DFT results

[PBE] cubic lanthanum dihydride, uniaxial strain ε = +1.5% along [001] (remark: without LO-TO splitting): top optical phonon = 934 cm-1
[RPBE] WGeSi (space group I4mm): volume = 14.8 Å³/atom
[SevenNet-0 (machine-learned potential)] In₂Ca₃Sb₄ (space group Pnnm): energy of formation = -0.69 eV/atom
[SevenNet-0 (machine-learned potential)] TaTi3C4 (space group Pm-3m): longitudinal speed of sound in a polycrystal = 7.904 km/s, transverse speed of sound in a polycrystal = 4.393 km/s, elastic Debye temperature = 665.8 K
[PET-OMat-S (machine-learned potential)] Na2Zn2CSe (space group P4mm), -1.2% uniaxial strain along [001]: energy relative to the unstrained cell = 0.658 meV/atom, uniaxial stress, positive in tension = -0.887 GPa
[Stillinger-Weber (force field)] zinc sulphide (ZnS) (space group R3m), 12 GPa: volume = 18.2 Å³/atom; vs measured: ZnS (15-layer polytype, R3m) at ambient pressure: volume = 19.85 Å³/atom (diffraction)
[PBE] InGa3Al3Sb7 (space group Cm): theoretical band gap = 0.53 eV
[GW (G0W0@PBE)] MgSiAs₂O₈ (space group Amm2): theoretical band gap = 4.77 eV
[Stillinger-Weber (force field)] HgCdZn₂S₄ (space group P4̄2m): bulk modulus = 76 GPa
[PBE] TaLi₂SbO₆ (space group R3), 6 GPa: volume = 10.3 Å³/atom
[PET-OMat-S (machine-learned potential)] Nb₂CaBaO₆ (space group P4/mmm), (001) in-plane biaxial strain of -1.5%: volume = 13.5 Å³/atom
[PBE] Zr₂Ba₃Te₇ (space group I4/mmm): lowest optical phonon at the zone centre (negative if imaginary) = -31.13 cm⁻¹
[r²SCAN] forsterite (magnesium orthosilicate), uniaxial strain ∥ [100]: +1.5%, transverse dimensions constant: theoretical band gap = 5.60 eV; vs measured: unstrained Mg2SiO4 (forsterite, Pnma): band gap = 8.8 eV
[optB86b-vdW] hafnium orthosilicate (HfSiO₄) (space group Pmc2₁): theoretical band gap = 4.57 eV; vs measured: HfSiO4 (amorphous): band gap = 6.0 eV
[PBEsol] AlGa₅P₆ (space group P3m1), under +6.75% shear between [0001] and [11̄00]: mean distance to the nearest neighbour = 2.346 Å, shortest distance from Al to its first shell of neighbours = 2.348 Å, longest distance from Al to its first shell of neighbours = 2.382 Å
[LDA] KTiPI (space group R3m) (remark: doubtful: it includes the strain energy of another functional's geometry): energy of formation = -0.89 eV/atom
[SevenNet-l3i5 (machine-learned potential)] CoSi (space group F-43m): energy of formation = 0.33 eV/atom; vs measured: CoSi (FeSi type, P213): formation enthalpy = -24 kcal/mol
[revPBE] Zr₂SrBaO₆ (space group P4/mmm) (remark: doubtful: it includes the strain energy of another functional's geometry): energy of formation = -3.10 eV/atom
[PBEsol] HfSiTe, sheet, +2% biaxial strain in its plane: lowest optical phonon at the zone centre (negative if imaginary) = 58.69 cm⁻¹
[PBEsol] Chevrel phase InMo₆S₈, (0001) in-plane biaxial strain of -1.5%: volume = 17.7 Å³/atom
[r²SCAN] ordered Sn₀.₅Ge₀.₅ (space group R3̄m), (112̄0) in-plane biaxial strain of -1.5%: lattice constant c = 21.16 Å, density = 5.555 g/cm³, mean distance to the nearest neighbour = 2.599 Å, shortest distance from Ge to its first shell of neighbours = 2.572 Å, longest distance from Ge to its first shell of neighbours = 2.625 Å, strain normal to the (11-20) plane = 1.154 %
[r2SCAN+D3(BJ)] ordered WS₀.₅Se₁.₅ (space group P6̄m2): energy of formation = -0.70 eV/atom
[PBE] CoMn₃ (space group P4/mmm), +3% biaxial strain in (001), no Poisson relaxation (remark: doubtful): net moment = 1.46 μB/atom
[WC] W₆Ta (space group I4/mmm), (001) in-plane biaxial strain of +0.75% (remark: doubtful): density of states within about 0.2 eV of the Fermi level = 0.357 states/eV per atom